At the r2SCAN level, NdLi5B16O28 (space group P1) shows an average volume per atom of 9.6 Å3/atom.
At the r2SCAN+rVV10 level, KSbCl6 (space group R-3m) shows a calculated VBM–CBM gap of 1.62 eV.
At the r2SCAN level, cinnabar HgTe (space group P3121) (temperature: 300, carriers: electrons, doping: 19) shows an electron mobility μe at 300 K along the second-highest-mobility axis (AMSET) of 64 cm²/Vs, a Fröhlich scattering fraction for electrons in the impurity-free crystal at 300 K of 97 %, an AMSET-calculated mobility at 300 K for an electron concentration of 10¹⁹ cm⁻³ of 243 cm²/Vs, an electrical conductivity at an electron concentration of 10¹⁹ cm⁻³ and 300 K (AMSET) of 389 S/cm, a deformation potential constant E1 for electrons of 0.8 eV and a high-frequency dielectric constant used as input to AMSET of 14.6.
At the Boltzmann equation in PET-MAD, on a structure that the potential relaxed and DFT didn't level, Cs2GeAs2 (space group Ibam) (temperature: 300) shows a direction-averaged lattice thermal conductivity at 300 K from the phonon BTE with a machine-learning interatomic potential of 0.73 W/mK, a lattice thermal conductivity along the most conductive direction at 300 K from the Boltzmann transport equation with a machine-learned potential of 1.40 W/mK, a κL along the lowest-κ direction at 300 K (MLIP, BTE) of 0.19 W/mK, a lattice thermal conductivity anisotropy ratio κ_max/κ_min at 300 K (BTE, machine-learned potential) of 7.33, a mean phonon thermal conductivity κph at 300 K for isotopically pure material (Boltzmann transport, machine-learned force field) of 0.74 W/mK and an average phonon linewidth as a percentage of frequency at 300 K from a BTE calculation with a machine learning potential (MLP) of 3.9 %.
At the Boltzmann equation in PET-OMat (on a structure that the potential relaxed and DFT didn't) level, NiCeGe (space group F-43m) (temperature: 300) shows a phonon mean free path at 50% cumulative lattice thermal conductivity at 300 K (BTE, machine-learning potential) of 8.6 nm.
According to r2SCAN, of the electrons alone, at long wavelengths, layered perovskite Ti2Nd2O7 has a refractive index of 2.254 and a birefringence δ of 0.102.
At the PBEsol, fully quasi-harmonic level, SnZrHf2N (space group Cmcm) shows a full-QHA αV/3 at 300 K (PBEsol) of 8.3 ppm/K.
At the HSE06 level, Al3Co2Na5O10 (space group C2/m) shows a calculated VBM–CBM gap of 4.67 eV.
At the r2SCAN level, TlGaSe2 (space group I4/mcm) shows a magnetic moment per atom of 0.00 μB per atom.
According to r2SCAN, Tl2SiF6 (space group Fm-3m) (gap: own, wavelength: 589, thickness: 500) has a calculated energy of the absorption threshold above the fundamental gap of 0.00 eV, a calculated Kane parameter Ep for the transition across the lowest direct bandgap of 4.21 eV, a difference in optical absorption threshold between polarizations of 0.00 eV, an absorption coefficient at 589 nm of 0.00 per μm, a theoretical maximum solar cell efficiency for a film 500 nm thick of 0.0 % and a RI at 589 nm of 1.71. When Tl2SiF6 (Fm-3m) is measured, the refractive index is 1.546 (powder, at 589 nm, grain immersion in white light).
According to r2SCAN+rVV10, MoNbO5Br (space group Cm) has a calculated VBM–CBM gap of 1.54 eV.
At the r2SCAN level, Be2CuCo (space group Fm-3m) shows a formation energy per atom of -0.17 eV atom⁻¹.
According to r2SCAN+rVV10, Rb2MgH4 (space group Pnma) has a calculated minimum direct energy gap of 4.40 eV.
According to HSE06, GaSiP (space group Cm) has a formation energy per atom of -0.23 eV atom⁻¹.
At the r2SCAN+rVV10 level, HgF2·H2O (space group Cm) shows a magnetic moment per atom of 0.00 μB per atom.
At the r2SCAN+rVV10 level, Na4ZnPCl3 (space group P-3m1) shows a calculated Kane parameter Ep for the transition across the lowest direct bandgap of 5.94 eV.
According to r2SCAN+rVV10, zinc-blende MnTe has a DOS effective mass of electrons mde of 1.29 m0, a minimum directional electron effective mass of 1.33 m0, a heaviest principal electron mass of 1.33 m0, a vertical energy gap from the conduction band edge to the next band up of 0.36 eV, a hole DOS mass of 9.07 m0 and a hole effective mass in the lightest direction of 3.76 m0. Experiment gives MnTe (hexagonal, P63/mmc) a hole mass of 0.35 m_e (single crystal, 2.5e+17 carriers per cm³, 100 K, p-type, from thermopower and resistivity).
According to r2SCAN+rVV10, cubic double perovskite AuBiCs2Br6 has a formation energy per atom of -1.18 eV atom⁻¹.
At the r2SCAN+rVV10 level, SnCu2BaSe4 (space group Ama2) shows an average volume per atom of 26.1 Å3/atom. As measured, it has a volume of 26.37 Å³/atom (298 K, diffraction).
At the r2SCAN level, PaBaP2 (space group R-3m) (remark: the magnetic order is undecided) shows a magnetic moment per atom of 0.00 μB per atom.
At the r2SCAN+rVV10 level, ordered Rb0.5Li0.5BeF3 (space group P1) shows an average volume per atom of 12.8 Å3/atom.
At the r2SCAN+rVV10 level, Ba3SbN (space group R3m) shows a magnetic moment per atom of 0.00 μB per atom.
At the HSE06 level, CaSr2H6 (space group P-3m1) shows a calculated VBM–CBM gap of 1.48 eV.
According to HSE06, GeSi2O6 (space group P42/mnm) has a calculated minimum direct energy gap of 5.93 eV.